First-principles data

Crystal; Symmetry; experiment; Functional; Mean atomic volume [Å^3/atom]
CdI2-type magnesium iodide; -; volume = 34.18 Å³/atom (150 K, diffraction); rev-vdW-DF2; 34.3
Y2O2Se; P-3m1; -; r²SCAN; 17.3
ReO3F (rhenium trioxide fluoride); No. 36; -; r²SCAN+rVV10; 12.5
LiBiO3 (lithium bismuthate); No. 161; -; r²SCAN; 11.6
LiSr2Cu3Se4; No. 31; -; r²SCAN+rVV10; 20.3
BiRhF8; P-1; -; r²SCAN+rVV10; 13.7
ordered Sn0.5Si0.5O2; No. 63; -; r²SCAN+rVV10; 11.6
Hf4Hg4C3; No. 166; -; r²SCAN; 17.0
PtCdSi; No. 129; -; r²SCAN; 18.5
SrScSn; No. 139; -; r²SCAN; 31.3
3R-TaSe2; R3m; TaSe2 (P63/mmc): volume = 21.58 Å³/atom (diffraction); rev-vdW-DF2; 22.0
BaAuGe; P63/mmc; -; GGA-PBE; 28.8
alphaII-vanadium oxyphosphate; -; VO(PO4) (Pnma): volume = 11.87 Å³/atom (diffraction); r²SCAN+rVV10; 10.9
HfTaSe4; No. 12; -; r²SCAN+rVV10; 23.5
Eu2PI; No. 166; volume = 32.98 Å³/atom (diffraction); r²SCAN+rVV10; 31.0
vacancy-ordered double perovskite Cs2SnCl6; Fm-3m; volume = 30.77 Å³/atom (diffraction); r²SCAN+rVV10; 30.2
BiAsO4 (bismuth(III) arsenate); No. 88; volume = 12.58 Å³/atom (diffraction); r²SCAN; 12.7
ScNi3Ru3P4; No. 6; -; r²SCAN; 12.8
Ba2CeAg2S5; C2/m; -; r²SCAN+rVV10; 25.2
KSbF6 (potassium hexafluoroantimonate(V)); No. 132; -; r²SCAN; 16.6
ThZrSb; No. 139; -; r²SCAN+rVV10; 26.9
MgSnCl6; P312; -; r²SCAN+rVV10; 25.4
Hf5CuSn3; No. 193; -; r²SCAN; 20.4
Na2PbZnO4; No. 10; -; r²SCAN+rVV10; 11.9